Calculated properties

## La5InSe8 in I-4
HSE06 results
high-frequency dielectric constant ε∞: 8.95
refractive index (RI): 2.99
n_max − n_min: 0.059
below-gap reflectance: 0.249
clamped-ion polarisability: 65.5 Å³ per formula unit

## Sr2Ca2Sb2S in I4/mmm
r²SCAN and r²SCAN+rVV10 results
high-frequency dielectric constant ε∞: 7.97
vibrational part of the static dielectric constant: 18.3
refractive index (RI): 2.82
n_max − n_min: 0.125
below-gap reflectance: 0.227
clamped-ion polarisability: 38.0 Å³ per formula unit

## CsWCl6 in C2/c
r²SCAN+U+rVV10 and HSE06 results
high-frequency dielectric constant ε∞: 3.46
vibrational part of the static dielectric constant: 2.88
refractive index (RI): 1.86
n_max − n_min: 0.035
below-gap reflectance: 0.091
clamped-ion polarisability: 24.0 Å³ per formula unit

## Ca2ZnN2 in I4/mmm
r²SCAN results
high-frequency dielectric constant ε∞: 5.73
vibrational part of the static dielectric constant: 8.31
refractive index (RI): 2.39
n_max − n_min: 0.401
below-gap reflectance: 0.169
clamped-ion polarisability: 11.7 Å³ per formula unit

## MnScF5 in C2/c
HSE06 results
high-frequency dielectric constant ε∞: 2.19
refractive index (RI): 1.48
n_max − n_min: 0.038
below-gap reflectance: 0.037
clamped-ion polarisability: 6.71 Å³ per formula unit

## Sr2VO4 in P21/c
HSE06 results
high-frequency dielectric constant ε∞: 3.51
refractive index (RI): 1.87
n_max − n_min: 0.057
below-gap reflectance: 0.092
clamped-ion polarisability: 11.5 Å³ per formula unit
experimental value: Sr2VO4 (tetragonal K2NiF4-type, I4/mmm): electronic permittivity 5.93 (ceramic, 13 K, infrared reflectivity)

## Li2C5O5·2H2O in C2/c
r²SCAN and r²SCAN+rVV10 results
high-frequency dielectric constant ε∞: 2.94
vibrational part of the static dielectric constant: 3.29
refractive index (RI): 1.71
n_max − n_min: 0.312
below-gap reflectance: 0.069
clamped-ion polarisability: 16.2 Å³ per formula unit

## Mg3MnSe4 in Pmn21
r²SCAN+rVV10 and HSE06 results
high-frequency dielectric constant ε∞: 4.49
vibrational part of the static dielectric constant: 2.45
refractive index (RI): 2.12
n_max − n_min: 0.028
below-gap reflectance: 0.129
clamped-ion polarisability: 26.5 Å³ per formula unit

## wurtzite BeTe
HSE06 results
high-frequency dielectric constant ε∞: 6.73
refractive index (RI): 2.60
n_max − n_min: 0.035
below-gap reflectance: 0.197
clamped-ion polarisability: 7.10 Å³ per formula unit
experimental value: BeTe (F-43m): refractive index 2.65 (at 589 nm); BeTe (zinc blende, F-43m): electronic permittivity 7 (298 K, infrared reflection)

## Cs3Fe2Br9 in P63/mmc
r²SCAN+U+rVV10 and HSE06 results
high-frequency dielectric constant ε∞: 3.62
vibrational part of the static dielectric constant: 2.99
refractive index (RI): 1.90
n_max − n_min: 0.035
below-gap reflectance: 0.097
clamped-ion polarisability: 50.8 Å³ per formula unit

## Ba3Fe2TiO9 in P63mc
HSE06 results
high-frequency dielectric constant ε∞: 6.23
refractive index (RI): 2.50
n_max − n_min: 0.058
below-gap reflectance: 0.183
clamped-ion polarisability: 29.7 Å³ per formula unit

## Zr(AsO4)F in C2/m
r²SCAN results
high-frequency dielectric constant ε∞: 3.48
vibrational part of the static dielectric constant: 9.00
refractive index (RI): 1.86
n_max − n_min: 0.053
below-gap reflectance: 0.091
clamped-ion polarisability: 9.82 Å³ per formula unit

## Cr2SiO4 in Fddd
HSE06 results
high-frequency dielectric constant ε∞: 3.76
refractive index (RI): 1.94
n_max − n_min: 0.112
below-gap reflectance: 0.102
clamped-ion polarisability: 8.81 Å³ per formula unit

## MgNb2O6 in Pbcn
HSE06 results
high-frequency dielectric constant ε∞: 4.31
refractive index (RI): 2.08
n_max − n_min: 0.172
below-gap reflectance: 0.122
clamped-ion polarisability: 12.8 Å³ per formula unit

## BaNi(SeO4)2 in R-3
r²SCAN+U and HSE06 results
high-frequency dielectric constant ε∞: 3.10
vibrational part of the static dielectric constant: 4.90
refractive index (RI): 1.76
n_max − n_min: 0.052
below-gap reflectance: 0.076
clamped-ion polarisability: 16.1 Å³ per formula unit

## Sr2Ta2O7 in C2/m
r²SCAN results
high-frequency dielectric constant ε∞: 3.09
vibrational part of the static dielectric constant: 6.57
refractive index (RI): 1.76
n_max − n_min: 0.078
below-gap reflectance: 0.075
clamped-ion polarisability: 19.2 Å³ per formula unit

## CuMn2(PO4)3 in P-1
r²SCAN+U and PBEsol+U results
high-frequency dielectric constant ε∞: 5.13
vibrational part of the static dielectric constant: 5.57
refractive index (RI): 2.27
n_max − n_min: 0.161
below-gap reflectance: 0.150
clamped-ion polarisability: 28.8 Å³ per formula unit

## Ba2NbSbO6 in Pmmn
r²SCAN results
remark: has imaginary modes
high-frequency dielectric constant ε∞: 4.75
refractive index (RI): 2.18
n_max − n_min: 0.237
below-gap reflectance: 0.138
clamped-ion polarisability: 21.5 Å³ per formula unit
highest LO frequency of the IR-active modes: 809 cm^-1

## Nb3Sb(PO4)6 in R3
HSE06 results
high-frequency dielectric constant ε∞: 3.28
refractive index (RI): 1.81
n_max − n_min: 0.037
below-gap reflectance: 0.083
clamped-ion polarisability: 50.8 Å³ per formula unit

## TlGdS2 in R-3m
HSE06 results
high-frequency dielectric constant ε∞: 6.44
refractive index (RI): 2.54
n_max − n_min: 0.093
below-gap reflectance: 0.189
clamped-ion polarisability: 16.2 Å³ per formula unit

## KNaGeF6 in Pnma
r²SCAN results
remark: has imaginary modes
high-frequency dielectric constant ε∞: 1.89
refractive index (RI): 1.38
n_max − n_min: 0.009
below-gap reflectance: 0.025
clamped-ion polarisability: 7.02 Å³ per formula unit
highest LO frequency of the IR-active modes: 663 cm^-1

## Eu4OBr6 in P63mc
r²SCAN+rVV10 and HSE06 results
high-frequency dielectric constant ε∞: 3.75
vibrational part of the static dielectric constant: 4.73
refractive index (RI): 1.94
n_max − n_min: 0.019
below-gap reflectance: 0.102
clamped-ion polarisability: 34.8 Å³ per formula unit

## C4H12BKO12Sr in P1
r²SCAN and r²SCAN+rVV10 results
high-frequency dielectric constant ε∞: 2.43
vibrational part of the static dielectric constant: 2.95
refractive index (RI): 1.56
n_max − n_min: 0.085
below-gap reflectance: 0.048
clamped-ion polarisability: 21.7 Å³ per formula unit

## Sr3La(CN2)2F5 in Cm
HSE06 results
high-frequency dielectric constant ε∞: 2.97
refractive index (RI): 1.72
n_max − n_min: 0.199
below-gap reflectance: 0.070
clamped-ion polarisability: 20.4 Å³ per formula unit